Simulation summary

| Compound | Space group | Case | expt. | Method | Remark | Result |
|---|---|---|---|---|---|---|
| hafnium titanium nickel silicide (Hf2TiNi4Si4) | Immm, #71 | - | - | HSE12 | - | density of states within about 0.4 eV of the Fermi level 0.211 states/eV per atom |
| BaGeLi2O4 | I-42m, #121 | - | - | HISS+SOC | - | theoretical smallest direct gap 6.551 eV; hole mass (harmonic mean over directions) 1.371 m_e |
| TaCoSi | F-43m | Mo substituting for Ta, 1 in 8 | - | GGA-PBEsol | - | substitution energy 1.45 eV |
| zinc-blende AlAs | F-43m | Pb substituting for Al, 1 in 27 | - | r²SCAN | doubtful | substitution energy 2.32 eV |
| lithium ytterbium sulfide (LiYbS2) | R-3m, #166 | Te-for-S substitution, 1 in every 14 substituted | - | r²SCAN | - | density of states within about 0.4 eV of the Fermi level 2.777 states/eV per atom |
| rhenium chromium iron silicide (Re8CrFeSi6) | I-42m, #121 | - | - | LDA | - | theoretical band gap 0.00 eV |
| hafnium titanium silicide (HfTiSi) | Pnma, #62 | - | - | MACE-MPA-0 (machine-learned potential) | - | energy of formation -0.75 eV per atom |
| At5K4Na | R-3m, #166 | - | - | GGA-PBEsol | - | hole mass (harmonic mean over directions) 0.829 m_e; shear modulus (Hill average) 5.63 GPa; Young's modulus (Hill average) 14.58 GPa; elastic constant C11 18.52 GPa; elastic constant C12 6.97 GPa |
| silver tin titanium sulfide (Ag2SnTiS4) | Pmn21, #31 | Li-for-Sn substitution, 1 in every 4 substituted | - | HSE | - | theoretical gap between filled and empty levels 0.000 eV |
| copper zinc gallium telluride (Cu2ZnGaTe4) | I-42m, #121 | Fe-for-Zn substitution, 1 in every 4 substituted | - | GGA-PBEsol | - | substitution energy 1.28 eV |
| TaMoRh8 | Cmmm | - | - | r²SCAN | - | density 12.79 g/cm³; mean distance to the nearest neighbour 2.697 Å; lattice constant a 3.855 Å; lattice constant b 19.22 Å; lattice constant c 3.855 Å; mean distance from Mo to its 12 nearest neighbours 2.732 Å |
| rubidium potassium cadmium phosphide (Rb2K2CdP2) | R-3m, #166 | (11-20)-oriented surface, film 5.8 angstroms in thickness | - | SG4 | - | electron affinity 1.24 eV |
| ScSbS | P4/nmm | - | - | GGA-PBEsol | doubtful | density of states within about 0.4 eV of the Fermi level 0.084 states/eV per atom |
| Zr5TaRu8Al2 | P2/m | - | - | r²SCAN | - | volume 16.2 Å³ per atom |
| RhPt2 | I41/amd | (001) surface, 11.6 Å film | - | HSE | - | density of states within about 0.2 eV of the Fermi level 1.294 states/eV per atom |
| copper cadmium indium oxide (CuCd6InO8) | P-42m, #111 | Ga-for-Cd substitution (site 3 of 3), 1 in every 12 substituted | - | N12 | - | density of states within about 0.4 eV of the Fermi level 0.210 states/eV per atom; net spin moment of the cell 0.001 μB; largest spin moment on one atom 0.000 μB |
| Cs2NaIrCl6 | P-3m1 | Se substituting for Cl, 1 in 18 | - | HSE | - | lattice constant a 7.405 Å; lattice constant c 6.732 Å; mean distance from the doped site to its nearest neighbour 2.375 Å; change in volume per atom 1.030 % |
| SrBi2HfO6 | R3 | Pb substituting for Bi (site 2 of 2), 1 in 6 | - | revTPSS | doubtful: the moment doesn't fit the electron count, so bands are partly filled on this k-mesh | net spin moment of the cell 0.894 μB; largest spin moment on one atom 0.136 μB |
| Cu2O | Cmcm | (100) surface, 11.0 Å film | bulk Cu2O (cuprite, simple cubic, Pn-3m): band gap = 2.12 eV (300 K, time-resolved two-photon photoemission) | HSE12s | - | theoretical band gap 2.48 eV |
| rock-salt MnN | Fm-3m | Bi substituting for Mn, 1 in 16 | - | HSE | not the ground state; doubtful | substitution energy 4.00 eV |
| barium magnesium oxide (BaMgO2) | Pnma, #62 | (010)-oriented surface, film 8.7 angstroms in thickness | - | WC | - | ionization potential 3.26 eV |
| CaCoSb2 | P4/nmm | (101) surface, 7.8 Å film | - | r²SCAN | - | surface energy 0.56 J/m² |
| ClI2Ti | Ama2, #40 | neutral Cl vacancy, 32-site supercell | - | r²SCAN | - | density of states within about 0.4 eV of the Fermi level 0.404 states/eV per atom; spin polarisation near the Fermi level 88.66 %; net spin moment of the cell 8.999 μB; largest spin moment on one atom 1.056 μB |
| Ti5Se4 | I4/m | Bi substituting for Ti (7-fold site), 20% Bi | - | HISS | - | density of states within about 0.4 eV of the Fermi level 0.317 states/eV per atom |